formula	space group	system	method	result	measured
α-quartz GeO2	P3221	-	WC	volume 13.3 Å³/atom	volume 13.53 Å³/atom (diffraction)
Co2PCl	P3m1, No. 156	-	PET-OMat-S (machine-learned potential)	lowest optical phonon at the zone centre (negative if imaginary) 48.11 cm⁻¹	-
Sr3CdIrO6	R-3c	-1.6% biaxial strain in the (0001) plane	LDA	largest spin moment on one atom 0.229 μB; mean in-plane stress, positive in tension -3.902 GPa	-
ScGaAl2N4	P3m1, No. 156	-	SevenNet-0 (machine-learned potential)	shear modulus (Hill average) 77.59 GPa; Young's modulus (Hill average) 203.1 GPa; elastic constant C11 291.2 GPa; elastic constant C12 123.9 GPa; elastic constant C13 113.4 GPa; elastic constant C33 309.8 GPa	-
InAlN2	P3m1, No. 156	-	GW (G₀W₀@LDA)	calculated smallest direct gap 1.905 eV	Al0.5In0.5N (alloy, wurtzite, P63mc): optical gap 2.56 eV (film, sputtered on sapphire, degenerate n-type 10^20-10^21 cm-3, Burstein-Moss shifted)
Cr3Si-type Mo3Al	-	-1.2% (001) biaxial strain	PET-OMAD-S (machine-learned potential)	energy relative to the unstrained cell 7.067 meV/atom; mean in-plane stress, positive in tension -6.496 GPa	-
SiGe	P3m1	-	HSE06	calculated smallest direct gap 1.150 eV	-
Na3Y3Se5S	Cm, No. 8	at 4 GPa	CHGNet 0.3.0 (machine-learned potential)	volume 23.1 Å³/atom	-
Mg7Mn	Fm-3m	on the lattice of Mg7Ti	PBE	magnetic moment 0.47 μB/atom	-
SnGe3O8	C2/m, No. 12	uniaxial strain ∥ [001]: +1%	rigid-ion Morse (force field)	energy relative to the unstrained cell 0.901 meV/atom; uniaxial stress, positive in tension 2.925 GPa	-
Co3NiSi8	C2/m, No. 12	uniaxial strain ∥ [010]: +1%	WC	density of states within about 0.4 eV of the Fermi level 0.283 states/eV per atom	-
Li2Ti7Cr2O19	C2/m, No. 12	-	PBE+U	volume 11.8 Å³/atom	-
GaAlP2	P-4m2	+0.75% uniaxial strain along [001]	PBEsol	mean transverse strain -0.240 %	-
H2ZnO2	-	sheet	PBEsol	ionization potential 3.76 eV	-
CdI2-type ferrous iodide	-	-	rev-vdW-DF2	volume 30.0 Å³/atom	-
fcc copper	-	-	LDA	density of states within about 0.2 eV of the Fermi level 0.286 states/eV per atom; mean Fermi velocity 11.21 10⁵ m/s	-